Simulation summary

Cu2HgSiSTe3 [Cm]
functional: SevenNet-0 (machine-learned potential)
Hill-averaged shear modulus GH: 12.05 GPa
isotropic Young's modulus in the Voigt–Reuss–Hill (VRH) scheme: 32.93 GPa
Poisson's ratio (Voigt–Reuss–Hill average): 0.366
longitudinal acoustic velocity (polycrystalline average): 3.071 km/s
isotropic aggregate VS: 1.412 km/s
Debye temperature from elastic wave velocities: 159.0 K

Mg3ZnPb2S4Se2 [P1], +0.75% biaxial strain in the (001) plane
functional: HSE06
computed band gap: 2.59 eV

Sr2Pt2SiGe5 [Amm2]
functional: MACE-MPA-0 (machine-learned potential)
ΔHf: -0.63 eV per atom

yttrium orthotantalate [P21]
functional: PBEsol
bulk modulus B0: 168 GPa

Fe3Cu4 [R3], +3% biaxial strain in the (10-10) plane
functional: r²SCAN
N(E) within ~0.2 eV of EF: 0.632 states/eV per atom
spin polarization near the Fermi level: -54.67 %
largest atomic spin magnetic moment: 2.911 μ_B

Ni5CuP [P4/mmm], on the lattice of Pt5CuP
functional: r²SCAN
magnetic moment: 0.23 Bohr magnetons per atom

NGO [Pm-3m]
functional: LDA
magnetic moment: 0.60 Bohr magnetons per atom

krypton [Fm-3m], at 8 GPa
functional: BEEF-vdW
threshold energy for strong absorption (10 per micrometer): 8.989 eV
reflectivity R(λ = 589 nm): 5.979 %
optical constant n at 589 nm: 1.647
optical constant k at λ = 589 nm: 0.000
optical constant n at 193 nm: 1.809
optical constant k at λ = 193 nm: 0.000
observed: Kr (solid, Fm-3m) at ambient pressure: refractive index = 1.367 (at 589 nm, 67 K)

KScS2 [C2]
functional: PBEsol
ΔHf: -1.55 eV per atom

MgPb3TeS2Se [P1], at 0.5 GPa
functional: HSE06
longest Te bond length in the first coordination shell: 3.335 Å
(V − V0)/V0: -1.805 %

Ca5Mg4Al [P4/mmm]
functional: r²SCAN+SOC
ΔHf: -0.11 eV per atom

Ru2Ir9Co [P4/mmm], at 4.5 GPa
functional: PBEsol+SOC
N(E) within ~0.4 eV of EF: 1.022 states/eV per atom
largest atomic spin magnetic moment: 0.639 μ_B
largest absolute orbital contribution to an atom's magnetic moment: 0.027 μ_B

Pb2ZnSTe2 [I4/mmm]
functional: PBEsol
computed band gap: 0.00 eV

Ga3Al4As4Sb3 [R3m]
functional: r²SCAN
hole effective mass (harmonic mean over directions): 0.168 mₑ

CsLuZnF6 [P312]
functional: HSE06+BSE
remark: doubtful
exciton binding energy (lowest direct state): 3.221 eV
lowest bright exciton energy: 4.931 eV
index of refraction n at a wavelength of 589 nm accounting for electron-hole attraction: 1.507

W3CP [Cmcm]
functional: r²SCAN
N(E) within ~0.2 eV of EF: 0.524 states/eV per atom

copper aluminum sulfide [R3m]
functional: HSE06
threshold energy for strong absorption (10 per micrometer): 3.068 eV
reflectivity R(λ = 589 nm): 20.22 %
optical constant n at 589 nm: 2.633
optical constant k at λ = 589 nm: 0.036
optical constant n at 193 nm: 2.829
optical constant k at λ = 193 nm: 1.221
observed: CuAlS2 (chalcopyrite, I-42d): refractive index = 2.4

HfFe2In [P4/mmm]
functional: HSE06
magnetic moment: 0.89 Bohr magnetons per atom

Rh2Cd3 [P-3m1]
functional: MACE-MPA-0 (machine-learned potential)
ΔHf: -0.03 eV per atom

Sc2RuPt [Fm-3m]
functional: RPA@r²SCAN
ΔHf: -0.99 eV per atom

BaAgPO4 [P-421m]
functional: r²SCAN
threshold energy for strong absorption (10 per micrometer): 5.522 eV
reflectivity R(λ = 589 nm): 7.259 %
optical constant n at 589 nm: 1.738
optical constant k at λ = 589 nm: 0.000
optical constant n at 193 nm: 1.993
optical constant k at λ = 193 nm: 0.467

TiCo5 [F-43m]
functional: LDA
magnetic moment: 0.92 Bohr magnetons per atom

orthorhombic yttrium nickelate perovskite
functional: BEEF-vdW
magnetic moment: 0.18 Bohr magnetons per atom

LaTaN2O [Fmmm]
functional: B3PW91
computed band gap: 1.98 eV
observed: LaTaN2O (alloy, C2/m): band gap = 1.9 eV (optical measurement)